DFT results

- barium aluminum selenide BaAl4Se7 in Pc: r2SCANh V/N 27 Å³/atom; vs experiment: volume = 25.32 Å³/atom (93 K, diffraction)
- Cd4As2Br3 in Pa-3: r2SCAN+D3 formation enthalpy -0.6 eV/atom
- pyrophanite (TiMnO3): LAK formation enthalpy -2.9 eV/atom; vs experiment: formation enthalpy = -1359 kJ/mol (298 K, Kubaschewski's thermochemical tables)
- orthorhombic Fe2CuS3: revPBE+D3 (remark: D3 may have made this false; it relaxed far from the starting structure) a-axis length 5.987 Å, b lattice parameter 10.051 Å, c lattice constant 6.239 Å; vs experiment: a = 6.234, b = 11.12, c = 6.468 Å (diffraction, on the paper's own axes)
- Ag5SbS4 in Cmc21: PBE a-axis length 7.736 Å, b lattice parameter 12.530 Å, c lattice constant 9.206 Å; vs experiment: a = 7.873, b = 12.467, c = 8.583 Å (diffraction, on the paper's own axes)
- PbAg7P3S12 in P2_1/c: PBE0 (remark: it relaxed far from the starting structure) formation enthalpy -0.3 eV/atom
- Ba2GdInSe5 in Cmc21: BLYP V/N 33 Å³/atom; vs experiment: volume = 29.57 Å³/atom (153 K, diffraction)
- lanthanum germanide La5Ge3 in P6_3/mcm: AM05 formation enthalpy -0.7 eV/atom
- tetragonal YPO4: PBEsol, harmonic, on the crystal relaxed again in that frequency of the highest optical mode at Γ with LO–TO splitting 1160 cm^-1
- monoclinic CrS: r2SCAN cohesive energy (Ec) 4.09 eV/atom; vs experiment: CrS (phase not stated): cohesive energy = 824 kJ/mol (heats of formation)
- SiP2O7 in Pa-3: optB88-vdW formation enthalpy -2.4 eV/atom
- Ti2Na2As2O in I4/mmm: optB86b-vdW formation enthalpy -1.3 eV/atom
- Pb2NbO8Se2Cl in P2_1: vdW-DF2 formation enthalpy -1.6 eV/atom
- vacancy-ordered double perovskite Cs2TeI6: HSE06+D3 V/N 42 Å³/atom
- MgCu2SiS4 in Pmn2_1, geometry optimized with r2SCAN: PBE0 theoretical electronic band gap 3.8 eV; vs experiment: band gap = 3.2 eV (orthorhombic)
- ordered scheelite-type Mo2FeBi3O12: B3LYP formation enthalpy -1.8 eV/atom
- RbClO3 in R3m: MS2 (remark: without LO-TO splitting) highest-frequency Γ mode without LO–TO splitting 915 cm^-1
- CdI2-type GeI2 in P-3m1: PBE0 theoretical electronic band gap 3.3 eV; vs experiment: band gap = 2.59 eV (optical measurement)
- Cr7C3 in Pnma: rev-vdW-DF2 V/N 9 Å³/atom; vs experiment: volume = 9.63 Å³/atom (diffraction)
- ScOs2 intermetallic in P6_3/mmc: PBE site-resolved spin magnetic moment of Os 0.00 μB
- palmierite-type Sr3P2O8: r2SCAN formation enthalpy -3.2 eV/atom; vs experiment: formation enthalpy = -980 kcal/mol (298 K)
- CsCl-type AlIr: PBEsol a-axis length 2.989 Å; vs experiment: a = 2.988 Å (B2, Ir-rich, nominal 49 at.% Al, ingot alloy, XRD)
- AlGdO3 perovskite in Pnma: PET-OMat, Reuss's bound at 300 K, on a structure that the potential relaxed and DFT didn't bulk modulus 176 GPa; vs experiment: bulk modulus = 203 GPa (perovskite, adiabatic aggregate value)
- Co2Al5 intermetallic in P6_3/mmc: HSEsol magnetization M 0.0 Bohr magnetons per atom
- barium vanadium oxide Ba3V4O13 in C2/c: PBE (remark: it relaxed far from the starting structure) clamped-ion dielectric permittivity ε(∞) 3.43
- YAu3 intermetallic in Pmmn: LDA V/N 19 Å³/atom
- uranium silicide USi3 in Pm-3m: RPBE a-axis length 4.044 Å; vs experiment: a = 4.035 Å (Cu3Au type)
- hafnium germanide Hf3Ge2 in P4/mbm: LDA formation enthalpy -0.8 eV/atom
- Zn2P2S6 in C2/m: r2SCAN theoretical electronic band gap 2.5 eV; vs experiment: band gap = 3.4 eV
- ScNi in Pm-3m: MS2 formation enthalpy -0.4 eV/atom; vs experiment: formation enthalpy = -89.4 kJ/mol, or -0.4633 eV/atom (powder, direct synthesis calorimetry)
- cubic ZnS: HSE06 static relative permittivity 8; vs experiment: static permittivity = 8.3 (sphalerite, at 10^12 Hz)
- sperrylite (PtAs2): HSEsol polycrystalline shear modulus G 110 GPa, E (polycrystalline average) 271 GPa, ν (polycrystalline) 0.238, elastic tensor component C11 372 GPa, elastic tensor component C12 73.3 GPa, elastic tensor component C13 73.3 GPa